First-principles data

With HSE06, we obtain for LiVCoAl (F-43m, no. 216) (biaxially strained by +1.2% in the (001) plane) a ρ of 5.109 g/cm³, an average distance from each atom to its closest neighbor of 2.476 Å, a minimum distance from Co to its nearest neighbors of 2.476 Å, a longest Co bond length in the first coordination shell of 2.476 Å and a strain perpendicular to the (001) plane of -0.830 %.

With HSE06, we obtain for barium hexafluoropalladate(IV) (BaPdF<sub>6</sub>) (Fm-3m, no. 225) a ρ of 3.337 g/cm³, an average distance from each atom to its closest neighbor of 1.984 Å, a lattice constant a of 8.929 Å and a mean bond length between the Ba site and its 6 nearest neighbours of 2.564 Å.

With r2SCAN, we obtain for Cu<sub>2</sub>HgSnS<sub>2</sub>Te<sub>2</sub> (Fmm2, no. 42) a ρ of 6.201 g/cm³, an average distance from each atom to its closest neighbor of 2.456 Å, a lattice constant a of 8.378 Å, a unit cell dimension b of 8.394 Å, a c-axis length of 11.66 Å and an average distance d<sub>avg</sub> from Te to the 4 nearest atoms of 2.675 Å.

With r2SCAN, we obtain for ZrAu<sub>2</sub>Ga (Fm-3m, no. 225) a ρ of 12.70 g/cm³, an average distance from each atom to its closest neighbor of 2.867 Å, a lattice constant a of 6.620 Å and a mean bond length between the Au site and its 8 nearest neighbours of 2.867 Å.

Calculations on Li<sub>8</sub>Po<sub>3</sub>Te (Pm-3m, no. 221) with r2SCAN yield a ρ of 4.556 g/cm³, an average distance from each atom to its closest neighbor of 2.861 Å, a lattice constant a of 6.659 Å, an average distance d<sub>avg</sub> from Po to the 8 nearest atoms of 2.895 Å and an average distance d<sub>avg</sub> from Te to the 8 nearest atoms of 2.849 Å.

With r2SCAN, we obtain for WMoPtAl<sub>9</sub> (P312, no. 149) a ρ of 6.597 g/cm³, an average distance from each atom to its closest neighbor of 2.710 Å, a lattice constant a of 4.869 Å, a c-axis length of 8.799 Å and a mean bond length between the Pt site and its 12 nearest neighbours of 2.748 Å.

Calculations on Zr<sub>3</sub>AgAl<sub>3</sub>Si<sub>2</sub> (P-62m, no. 189) with PBEsol yield a ρ of 5.620 g/cm³, an average distance from each atom to its closest neighbor of 2.637 Å, a lattice constant a of 6.828 Å, a c-axis length of 3.796 Å and a mean bond length between the Ag site and its 9 nearest neighbours of 2.659 Å.

Calculations on Zr<sub>2</sub>AlSb<sub>3</sub> (P-4m2, no. 115) with r2SCAN yield a ρ of 6.999 g/cm³, an average distance from each atom to its closest neighbor of 2.913 Å, a lattice constant a of 3.939 Å, a c-axis length of 8.786 Å and a mean bond length between the Al site and its 8 nearest neighbours of 2.910 Å. Experiment gives it a = 3.916, c = 8.725 Å (295 K, powder X-ray diffraction).